- post-perovskite MgGeO3, Se_{Ge}, 1/6 substitution: HSE06 theoretical widest gap in the density of states around EF 3.827 eV, theoretical highest occupied to lowest unoccupied eigenvalue gap 3.827 eV [observed: undoped MgGeO3 (Pbca): optical gap = 5.68 eV (polycrystal, 295 K, diffuse reflectance)]
- Pd5Mo in Cmmm: PET-MAD-S 1.6 (machine-learned potential) heat of formation -0.08 eV per atom
- AlPt2Mg(110) in P4/mmm, 10.2-Å-thick slab: HSE12s+SOC theoretical bandgap energy 0.00 eV
- Mg2AlSbO6 in R3: HSE06 heat of formation -2.47 eV per atom
- orthorhombic InLaO3, Hf_{In}, 1/8 substitution: HSE06 theoretical widest gap in the density of states around EF 4.244 eV, theoretical highest occupied to lowest unoccupied eigenvalue gap 0.000 eV
- A15 V3Pd in Pm-3n, Mo substituting for V, 8.33% Mo: r²SCAN unit-cell parameter a 4.800 Å, average distance from the impurity site to the 14 nearest atoms 2.798 Å, ΔV_atom/V_atom 1.173 %
- Pt3Se4Te2 in R3: HSE06+D3(BJ) electronic density of states near the Fermi level (within about 0.4 eV) 0.210 states/eV per atom
- Nb4Co4Si3Ge in P-43m: HSE06 GH 122.5 GPa, aggregate Young's modulus Y (VRH) 308.9 GPa, ΔH_mix relative to NbCoGe (F-43m) and NbCoSi (F-43m) 0.877 meV/atom, Poisson's ratio (Voigt–Reuss–Hill average) 0.262, polycrystalline P-wave velocity 7.202 km/s, transverse elastic wave velocity in the polycrystal 4.093 km/s
- Al3In2N5(100) in C2, 3.6-Å-thick slab: HSE06 VBM depth below vacuum 5.14 eV
- Ti2AlN in P63/mmc, Pb substituting for Ti, 1 in 16: PBEsol ΔE_sub 5.07 eV
- GaIn4P4Sb(010) in Imm2, 8.4-Å-thick slab: HISS+SOC theoretical bandgap energy 1.30 eV
- Ga2PAs, (010)-cut slab, ~14 Å thick ({11-20} of the parent hexagonal lattice): LDA E_vac − E_CBM 4.55 eV
- SnAuBa, (11-20)-cut slab, thickness of about 12 Å, with substitution of the outermost Sn by Si: r²SCAN E_vac − EF 3.09 eV
- Zr4Sb2AsP in P-3m1, neutral Sb vacancy, 32-atom cell: HSE06 electronic density of states near the Fermi level (within about 0.4 eV) 0.321 states/eV per atom
- Sn3Ga3Nb10 in P1, neutral V_{Nb} (next to 1 Ga, 2 Nb and 3 Sn), 32-atom supercell: r²SCAN+SOC electronic density of states near the Fermi level (within about 0.4 eV) 0.582 states/eV per atom
- BaYIn2 in P4/mmm, (110) surface, 8.3 Å film: r²SCAN electronic density of states near the Fermi level (within about 0.2 eV) 0.556 states/eV per atom
- CoW in P6_3/mmc: r²SCAN electronic density of states near the Fermi level (within about 0.4 eV) 0.840 states/eV per atom
- Ti2HfGeO8 in Cm, In_{Ti} (5-fold site), 1/6 substitution: r²SCAN-L total magnetic moment per cell 1 Bohr magnetons, maximum site-projected spin moment 0.693 Bohr magnetons
- Al2B6N5P3 in P3m1, Se_{P} (site 1 of 3), 16.7% Se substitution: PBEsol total magnetic moment per cell 1.006 Bohr magnetons, maximum site-projected spin moment 0.291 Bohr magnetons
- Sn3AsTe2 in P-1, Se_{Te}, 1/12 substitution: HSE06 (remark: doubtful: it includes the strain energy of another functional's geometry) ΔE_sub -0.23 eV
- Zn2AgSc4Mg in R-3m: PBEsol cell volume per atom 19.3 Å^3/atom
- In3Ir in P4_2/mnm, Tl_{In} (2-fold site), 1/24 substitution: r²SCAN ΔE_sub 0.58 eV
- Hf3CP in Cmcm, S_{C}, 1/6 substitution: PBEsol electronic density of states near the Fermi level (within about 0.4 eV) 0.337 states/eV per atom
- Ga4In4As7Sb in Pm, neutral V_{In} (site 4 of 4), 32-atom supercell: r²SCAN+D4 theoretical highest occupied to lowest unoccupied eigenvalue gap 0.000 eV